DFT results

At the r²SCAN level, the (110) surface of Ni7Si [Fm-3m] shows a specific surface energy of 2.44 J/m^2. In the lab, MgGeN2 (Pna21) shows a density of 4.41 g/cm³ (X-ray density, X-ray powder diffraction). In the lab, MgGeN2 (Pna21) shows a band gap of 4.28 eV (film, optical transmittance). According to HSE, orthorhombic magnesium germanium nitride has a theoretical direct band gap of 4.18 eV, a theoretical fundamental gap including spin–orbit effects of 4.17 eV, a theoretical density of 4.43 g/cm3 and an energy relative to competing phases of -249 meV atom⁻¹. At the GGA-PBEsol level, RhIr3GaGe3 [Pm, no. 6] shows a compression modulus of 177 GPa. At the DD-r2SCANH with spin-orbit coupling level, Tl2Ga2Se3S [Fmm2, no. 42] shows a theoretical band-gap energy of 1.17 eV.